HISS predicts that a (001)-oriented surface of FeVO4-IV (9.5 Å thick layer) (remark: not the ground state) has a highest spin magnetic moment among all atomic sites of 4.126 μB.

HSE gives a Nb dopant on a Sb site (6-fold site) in Sb4Te3 in R-3m (substituted fraction x = 1/28) a highest spin magnetic moment among all atomic sites of 1.958 μB.

r²SCAN+rVV10 predicts that LiCrP2O7 in P21 has a highest spin magnetic moment among all atomic sites of 2.559 μB.

As measured, FeTa2O6 (P42/mnm) has an ordered moment of 4.08 μB (for Fe). MS-PBEl predicts that FeTa2O6 in C2/m has a highest spin magnetic moment among all atomic sites of 3.634 μB.

HSE predicts that a neutral O vacancy (site 6 of 7) in BaCuP2O7 in P-1 (44-atom supercell) has a highest spin magnetic moment among all atomic sites of 0.806 μB.

HSE gives CuCdZn2O4 in P3m1 a highest spin magnetic moment among all atomic sites of 0.632 μB.

GGA-PBEsol gives a (001)-oriented surface of cattierite (CoS2) (5.4 Å thick layer) a highest spin magnetic moment among all atomic sites of 0.798 μB.

r²SCAN+rVV10 gives CaSc2MoO6 in R3 a highest spin magnetic moment among all atomic sites of 1.259 μB.

HSE gives a Pb dopant on a Tl site (site 1 of 2) in KTl in P63/mmc (substituted fraction x = 1/16) a highest spin magnetic moment among all atomic sites of 0.122 μB.

In the lab, MnBr2 (trigonal, P-3m1) shows an ordered moment of 5 μB (for Mn, 1.35 K). HSE predicts that MnBr2 in P63mc has a highest spin magnetic moment among all atomic sites of 4.552 μB.

vdW-DF2 gives a Co dopant on an Al site in WAlO4 in C2/m (doped with 25% cobalt) a highest spin magnetic moment among all atomic sites of 0.000 μB.

In experiments on CsCoCl3 (P63/mmc), the ordered moment is 3.11 μB (for Co, extrapolated to 0 K, by neutron diffraction, on a single crystal). HSE predicts that CsCoCl3 in P63/mmc has a highest spin magnetic moment among all atomic sites of 2.640 μB.

GGA-PBEsol gives a W dopant on a Si site in K2NiF4-type Ca2SiO4 (substituted fraction x = 1/5) (remark: doubtful: two programs disagree under PBEsol) a highest spin magnetic moment among all atomic sites of 0.895 μB.

r²SCAN gives a (100)-oriented surface of Sr2CuFeO3S in P4/nmm (7.7 Å thick layer) a highest spin magnetic moment among all atomic sites of 3.911 μB.

HSEsol predicts that a (101)-oriented surface of Ruddlesden-Popper Sr3Fe2O6 (7.5 Å thick layer) (remark: not the ground state) has a highest spin magnetic moment among all atomic sites of 3.975 μB.

r²SCAN predicts that Ba2UMnS6 in Fm-3m has a highest spin magnetic moment among all atomic sites of 4.160 μB, a ν (Hill average) of 0.295, a speed of sound (longitudinal, polycrystalline) of 4.471 km/s, an aggregate shear-wave velocity VS of 2.412 km/s and an elastic Debye temperature θD of 274.1 K.

GGA-PBEsol predicts that MgMnTeSe in Pmm2 has a highest spin magnetic moment among all atomic sites of 4.255 μB, a MAE (positive for easy axis) of 0.041 meV per atom, a magneto-crystalline anisotropy energy (MAE) per volume (positive values favour an easy axis) of 0.234 MJ/m³, a M_orb for the most magnetic atomic species of 0.021 μB and a formation energy referenced to the P-4m2 phases of MgMnTe2 and MgMnSe2 of 13.08 meV per atom.

HSE predicts that a (10-10)-oriented surface of ZnRhF6 in R-3 (7.2 Å thick layer) has a highest spin magnetic moment among all atomic sites of 0.677 μB.

HISS predicts that stannite Cu2MnGeSe4 has a highest spin magnetic moment among all atomic sites of 4.569 μB.

SCAN+rVV10 gives KCr3S5 in C2/m (remark: not the ground state) a highest spin magnetic moment among all atomic sites of 2.991 μB.

r²SCAN predicts that Fr2CuF5 in P4/mmm (remark: doubtful: the smearing may have much effect on the result) has a highest spin magnetic moment among all atomic sites of 1.185 μB.

BEEF-vdW gives MnTe2S6 in C2/m a highest spin magnetic moment among all atomic sites of 2.841 μB.

OFR2 gives Ba2V3O9 in P21 a highest spin magnetic moment among all atomic sites of 0.934 μB.

HISS predicts that a (100) thin film of BaTiNiAs2 (≈12 Å thick, Ti → Zr substitution at the outermost Ti sites) has a highest spin magnetic moment among all atomic sites of 0.881 μB.

HSE predicts that Ag2MnCr2S6 in C2/m has a highest spin magnetic moment among all atomic sites of 3.481 μB.

r²SCAN predicts that P substituting for S (next to 2 Cu and 1 V) in RbCu2VS4 in Ama2 (1 in 16) (remark: doubtful: the result may have an error that comes from the set-up or the analysis) has a highest spin magnetic moment among all atomic sites of 0.226 μB.

GGA-PBEsol predicts that a (110)-oriented surface of HoOH in F-43m (5.5 Å thick layer) has a highest spin magnetic moment among all atomic sites of 3.825 μB.

SOGGA predicts that ordered LaCoGe0.5Si0.5 in P4mm has a highest spin magnetic moment among all atomic sites of 0.404 μB.

PBEsol+SOC predicts that Sr3PbCu2O6 in C2 has a highest spin magnetic moment among all atomic sites of 0.000 μB.

r²SCAN gives a Sn dopant on a Bi site in hexagonal K3Bi in P63/mmc (substituted fraction x = 1/6) (remark: doubtful) a highest spin magnetic moment among all atomic sites of 0.516 μB.

GAM predicts that NaLa2FeO6 in R-3 has a highest spin magnetic moment among all atomic sites of 2.620 μB.

GGA-PBEsol gives InZnVF6 in P312 a highest spin magnetic moment among all atomic sites of 1.631 μB.